tungsten sulfoselenide (WSeS) (P-6m2), neutral sulfur vacancy (VS) (site 2 of 2), 36-site supercell | r2SCAN+D3(BJ) | average outward relaxation of the first-neighbor shell around the defect -0.029 Å | displacement d_max of the most displaced host atom 0.053 Å
Sb4S3Se3 (Pmc2_1), 2D sheet, 2-layer slab | HSE06@PBE | calculated band gap 1.33 eV [experiment: Sb4S3Se3 (alloy, Pnma): band gap 1.33 eV (nanostructure, optical absorption)]
orthorhombic tridymite (silicon dioxide) (C222_1), (1 1 0) surface plane, 4.4 Å thin film | PBE+D3(BJ) | CBM depth below vacuum 2.91 eV [experiment: SiO2 (amorphous): electron affinity 0.9 eV (298 K)]
ZrHfCl8 (P-1) | SevenNet-0+D3(BJ) (machine-learned potential) | formation energy per atom -1.99 eV/atom
Al2AsN (P-4m2) | r2SCAN | electronic DOS in a window of about ±0.4 eV centered on the Fermi energy 0.169 states/eV per atom
Al4CuIr(1 0 0) surface (I422), 12.1 Å thin film | PBE | electronic DOS in a window of about ±0.2 eV centered on the Fermi energy 0.406 states/eV per atom
HgMgSeTe (R3m) | PBEsol | bulk elastic modulus 42 GPa
LaPdGa3 (I-4m2) | MACE-MPA-0 (machine-learned potential) | cell volume per atom 20.1 Å^3/atom
Sn4As3 (R-3m) | PBEsol (remark: doubtful) | electronic DOS in a window of about ±0.2 eV centered on the Fermi energy 0.351 states/eV per atom
ScTi3N4 (R-3m), Nb substituting for Ti (site 1 of 2), 8.33% Nb | PBEsol | cell length a 3.022 Å | lattice constant c 29.61 Å | mean distance between the dopant and its 6 nearest neighbours 2.154 Å | volumetric strain based on volume per atom 0.866 %
GeSi5N8 (I-4), neutral silicon vacancy (VSi) (site 1 of 2), 28-site supercell | LDA | calculated largest spacing between adjacent energy levels near the Fermi level 2.806 eV | calculated highest occupied to lowest unoccupied eigenvalue gap 0.000 eV
Sn3Pb3Ca2 (P-4m2), yttrium replacing calcium (YCa) (next to 4 Pb and 8 Sn), 12.5% Y-doped | PBEsol | cell length a 4.779 Å | lattice constant c 9.527 Å | mean distance between the dopant and its 12 nearest neighbours 3.350 Å | volumetric strain based on volume per atom -0.554 %
WMoTe4, sheet | PBE | formation energy per atom -0.14 eV/atom
ZnNi4Zr (F-43m), titanium replacing zirconium (TiZr), substituted fraction x = 1/4 | MACE-MPA-0 (machine-learned potential) | substitution energy 0.66 eV
CaWO4 (I41/a), (001) surface, 5.8 Å film | HSE06@PBE | calculated band gap 6.11 eV
W2SSe3 (P3m1), neutral tungsten vacancy (VW) (next to 6 Se), 24-site supercell | optB88-vdW (remark: doubtful: the moment doesn't fit the electron count, so bands are partly filled on this k-mesh) | total spin magnetic moment of the cell 0.752 μ_B | maximum local spin moment 0.097 μ_B
BaCaF4 (R-3m), (11-20) surface, 10.3 Å film | revPBE | surface energy σ 0.36 J/m^2
1T-tantalum(IV) sulfide | WC | calculated band gap 0.00 eV
MgZnCl4 (C2/m), Bi substituting for Mg, under +1.6% of biaxial strain in the (100) plane ({0001} on the underlying hexagonal axes), 1 in 6 | PBE+D3(BJ) | total spin magnetic moment of the cell 1 μ_B | maximum local spin moment 0.291 μ_B
Zn4S3Se(11-20) surface (P3m1), 5.7 Å thin film | HSE06 | CBM depth below vacuum 3.01 eV
Al6Co(1 0 0) surface (C2/m), 12.9 Å thin film | PBEsol | work function Φ 4.18 eV
InSc4N5(0 1 0) surface (Immm), 4.5 Å thin film | LDA (remark: doubtful: it includes the strain energy of another functional's geometry) | surface energy σ 1.39 J/m^2
Ga3P3H2 (R3m), germanium replacing phosphorus (GeP) (site 3 of 3), substituted fraction x = 1/12 | PBE+D3(BJ) | cell length a 3.863 Å | lattice constant c 32.58 Å | average distance from the dopant site to its nearest neighbor 1.542 Å | volumetric strain based on volume per atom 1.643 %
Cu3Co2IrMoW (Pm) | vdW-DF-cx | electronic DOS in a window of about ±0.4 eV centered on the Fermi energy 0.880 states/eV per atom
monoclinic zirconium dioxide | PBE | calculated largest spacing between adjacent energy levels near the Fermi level 3.658 eV | calculated highest occupied to lowest unoccupied eigenvalue gap 3.658 eV [experiment: band gap 5.5 eV]
SnGeSi8C10 (C222) | GFN1-xTB (tight binding) | cell volume per atom 11.5 Å^3/atom
K3Rb2Cl5(0 1 0) surface (C2/m), 8.0 Å thin film | PBE0@PBE | calculated band gap 6.17 eV
Al2AgCo(1 1 0) surface (P4/mmm), 4.0 Å thin film | PET-OMat-S (machine-learned potential) | surface energy σ 1.40 J/m^2
MoTiPdS6 (Cm), selenium replacing sulfur (SeS) (site 1 of 6), substituted fraction x = 1/30 | PBE+D3(BJ) | cell length a 11.40 Å | lattice constant b 3.148 Å | lattice constant c 9.653 Å | mean distance between the dopant and its 3 nearest neighbours 2.609 Å | volumetric strain based on volume per atom 0.481 %
GaBAs2 (R3m) | PBEsol | cell length a 3.691 Å | lattice constant c 18.48 Å
Cu2CsI3 (Cmcm), neutral iodine vacancy (VI) (4-fold site), 24-atom cell, chemical potentials of the pure elements | LDA (remark: doubtful: it includes the strain energy of another functional's geometry) | energy of formation 2.85 eV
magnesia (MgO), (0 0 1) surface plane, 8.4 Å thin film | r2SCAN (remark: doubtful: it includes the strain energy of another functional's geometry) | surface energy σ 1.12 J/m^2 [experiment: surface energy 1.2 J/m² (rock-salt, (001) face)]